cubic GaCuPdIr in F-43m (at 5 GPa) was studied in MS2, where its atomic volume equals 13.0 Å3/atom.
Within HSE06, monoclinic Sc2Cu2SeSTe2 in C2 is found to have a computed min. direct gap of 1.006 eV and a harmonic mean of the directional hole effective masses of 0.315 m₀.
MoPt2-type Pt2V (biaxially strained by +2% in the (001) plane) was studied in r2SCAN, where its density of states within about 0.2 eV of the Fermi energy equals 0.709 states/eV per atom, its average Fermi velocity equals 4.566 10⁵ m/s, its E_strain equals 16.55 meV atom⁻¹ and its avg. in-plane stress (+ = tension) equals 8.839 GPa.
tetragonal HfNb3CN3 in P4mm was studied in MACE-MPA-0 (machine-learned potential), where its VRH shear modulus G equals 105.8 GPa, its aggregate Young's modulus Y (VRH) equals 284.5 GPa, its stiffness matrix element C11 equals 488.7 GPa, its stiffness matrix element C12 equals 304.9 GPa, its stiffness matrix element C13 equals 174.9 GPa and its stiffness matrix element C33 equals 470.5 GPa.
Within r2SCAN+D3(BJ), KAgGa2S4 in I-42m is found to have an effective mass of electrons of 0.22 m₀.
orthorhombic Zn2CdS3 in Cmc21 was studied in PET-MAD-S 1.6 (machine-learned potential), where its lattice thermal conductivity at 300 K, averaged over x, y and z equals 9.034 W/(m K) and its mean phonon thermal conductivity κ_ph at 300 K, excluding phonon-isotope scattering equals 9.491 W/(m K).
Within r2SCAN, FeCo2Ga in Fm-3m (-1.5% uniaxial strain along [111]) is found to have an atomic volume of 11.3 Å3/atom. Experiment gives unstrained FeCo2Ga (Fm-3m) a volume of 11.80 Å³/atom (diffraction).
Within rVV10, tetragonal silver indium ditelluride in P-4m2 is found to have an atomic volume of 35.4 Å3/atom. Measurements on AgInTe2 (I-42d) find a volume of 33.02 Å³/atom (diffraction).
Within r2SCAN, tetragonal AlIr3Ti2 in P4/mmm is found to have a bulk modulus of 247 GPa.
Within PBEsol, zinc-blende CdS in F-43m (+2% uniaxial strain along [110]) is found to have an atomic volume of 24.9 Å3/atom. Measurements on unstrained CdS (F-43m) find a volume of 24.81 Å³/atom (diffraction).
orthorhombic InGa3PBi3 in Pmm2 (with the lattice vectors of InGa3PSb3) was studied in SCAN, where its density of states within about 0.2 eV of the Fermi energy equals 0.110 states/eV per atom.
Within rev-vdW-DF2, orthorhombic Pd3Rb2Se4 in Fmmm is found to have a harmonic mean of the directional hole effective masses of 0.826 m₀.
trigonal In3GaN3As in P3m1 was studied in HSE12s, where its VRH shear modulus G equals 41.62 GPa, its aggregate Young's modulus Y (VRH) equals 111.6 GPa, its stiffness matrix element C11 equals 180.0 GPa, its stiffness matrix element C12 equals 75.70 GPa, its stiffness matrix element C13 equals 79.73 GPa and its stiffness matrix element C33 equals 222.6 GPa.
monoclinic CrVNb4C2N4 in Cm (biaxially strained by +1.5% in the (100) plane) was studied in PBEsol, where its density of states within about 0.4 eV of the Fermi energy equals 0.400 states/eV per atom, its E_strain equals 9.556 meV atom⁻¹ and its avg. in-plane stress (+ = tension) equals 10.01 GPa.
Within r2SCAN, rhombohedral Ga2InBP4 in R3m (with the lattice vectors of InGa2BAs4) is found to have a lowest optical-branch frequency at the BZ center (negative for an imaginary mode) of 57.15 1/cm.
triclinic Pb7SnSi4 in P1 was studied in r2SCAN, where its computed bandgap energy equals 0.00 eV.
Within r2SCAN, monoclinic VNbSc2O7 in Cm (remark: doubtful: the cell and its end members may not have kept one structure) is found to have a ΔE_mix vs. C2/m Sc2V2O7 and C2/m Sc2Nb2O7 of -60.04 meV atom⁻¹.
tetragonal Pt3SrP in P4mm was studied in HSE06, where its stiffness matrix element C33 equals 224.7 GPa, its stiffness matrix element C44 equals 63.68 GPa, its ν_VRH equals 0.420, its longitudinal wave velocity of the polycrystalline aggregate equals 3.578 km s⁻¹, its v_t (polycrystal) equals 1.326 km s⁻¹ and its Debye temperature Θ_D from the average sound velocity equals 170.1 K. As measured, Pt3SrP (tetragonal distorted antiperovskite (antipolar), P4/nmm) has a Debye temperature of 190 K (ceramic, calorimetric, specific heat in 9 T field).
Within r2SCAN, orthorhombic PtSnTe4 in Imma is found to have a Debye temperature Θ_D from the average sound velocity of 167.7 K.
Within HLE16, monoclinic Au2AgNaSe2 in C2/m is found to have a ⟨ε_∞⟩ of 4.514 and a long-wavelength refractive index n_∞ averaged over polarisation directions of 2.125.
Within r2SCAN+D3(BJ), orthorhombic BTe in Fmm2 (with the lattice vectors of BSe) is found to have an average nearest-neighbor distance of 1.912 Å and an average of the 3 shortest interatomic distances from the Te site of 2.166 Å.
Within HSE06, CsYLuF7 in Amm2 is found to have a computed bandgap energy of 8.86 eV.
antiperovskite AlLa3N was studied in PET-OMAD-S (machine-learned potential), where its bulk modulus equals 65 GPa.
tetragonal AlZnCa4 in P4/mmm was studied in r2SCAN, where its density of states within about 0.2 eV of the Fermi energy equals 0.737 states/eV per atom, its isotropically averaged Drude plasma energy equals 4.133 eV, its in-plane Drude plasma frequency equals 4.131 eV, its c-axis Drude plasma frequency equals 4.138 eV, its (ρλ)_avg over directions equals 16.22 10⁻¹⁶ Ω m² and its in-plane ρλ product equals 16.52 10⁻¹⁶ Ω m².
rhombohedral Hg2Cd3Se5 in R3m (biaxially strained by -1% in the (10-10) plane) was studied in PBEsol, where its E_strain equals 1.187 meV atom⁻¹ and its avg. in-plane stress (+ = tension) equals -0.678 GPa.
Within PET-MAD-S 1.6 (machine-learned potential), tetragonal PbSn2Si5 in P-42m (uniaxial ε_[001] = -2.25%, ε_⊥ = 0) is found to have a lowest optical-branch frequency at the BZ center (negative for an imaginary mode) of 53.87 1/cm.
Within r2SCAN, monoclinic AuRbSeTe2 in C2/c is found to have a harmonic mean of the directional hole effective masses of 0.631 m₀.
Within PET-MAD-S 1.6+D3(BJ) (machine-learned potential), AlGa3P4 in P3m1 (+3.6% shear strain between [0001] and [1-100]) is found to have an E_strain of 3.418 meV atom⁻¹ and a shear stress component of 1.500 GPa.
cubic AlCa3O in Pm-3m ([110] axis strained uniaxially by -1%) was studied in LDA (remark: doubtful: the k-mesh, or the interpolation on it, may be too coarse), where its atomic volume equals 21.3 Å3/atom.
Within SOGGA, ZnSnSb2 in I-42d is found to have a lowest optical-branch frequency at the BZ center (negative for an imaginary mode) of 39.79 1/cm.
Within PBEsol, tetragonal PbHgLi2Te4 in I-42m is found to have a formation enthalpy of -0.37 eV atom⁻¹.
orthorhombic vanadium monocarbide in Cmcm was studied in PBEsol (remark: without LO-TO splitting), where its top zone-centre optical mode equals 612 1/cm.